Formula  Symmetry  System  experimental value  Theory  ΔHf [eV/atom]
grossite (CaAl4O7)  -  -  formation enthalpy -3999 kJ/mol, or -3.454 eV/atom (grossite, 298 K)  GGA-PBE  -3.0
D019 YAl3  -  -  formation enthalpy -185.6 kJ/mol (Calvet calorimetry)  r2SCAN+D3  -0.5
famatinite-type Cu3SbSe4  -  -  formation enthalpy -0.2314 eV/atom (298 K, EMF)  SCAN  -0.2
skutterudite CeOs4P12  -  -  -  B3LYP  -0.6
Na2SrGeS4  R3c  -  -  LAK  -1.4
CsCl-type HfRu  -  -  formation enthalpy -184 kJ/mol (by calorimetry)  r²SCAN  -0.9
CaSiN2  Pbca  -  -  vdW-DF3-opt2  -1.4
EuBiW2O9  Pnma  -  -  GGA-PBE  -2.2
calomel (HgCl)  -  -  formation enthalpy -265.2 kJ/mol for Hg2Cl2 (compiled standard thermodynamic table)  r2SCAN+rVV10, corrected for spin-orbit coupling  -0.7
BaGa4Se7  Pc  -  -  revTPSS  -0.9
CsB3O5  P2_12_12_1  -  -  r2SCANh  -2.6
tetragonal BaC2  I4/mmm  -  formation enthalpy -18 kcal/mol (298 K)  r2SCAN+D4  -0.1
L12 FePd3  -  -  formation enthalpy -63.99 kJ/mol (high-temperature direct synthesis calorimetry)  r2SCAN+D3  -0.1
Cr3B4  Immm  on the r2SCAN structure  formation enthalpy -281.2 kJ/mol (orthorhombic, 298 K)  RPA  -0.4
α-NaVO3  -  -  formation enthalpy -1151 kJ/mol, or -2.3868 eV/atom (298 K)  HSE06+D3  -2.3
rock salt EuSe  Fm-3m  -  formation enthalpy -450.4 kJ/mol (298 K)  PBE0  -2.3